crystal; space group; system; functional; theoretical Eg^dir [eV]; measured
rhombohedral In2O3; -; +2% biaxial strain parallel to (0001), zero out-of-plane strain; GGA-PBE; 0.804; unstrained In2O3 (Ia-3): optical gap = 3.7 eV (roughly, the onset of strong absorption, above a weak onset, at an unstated temperature)
Ca4ZnO5; I4/m; -; HSE06@PBE; 4.622; -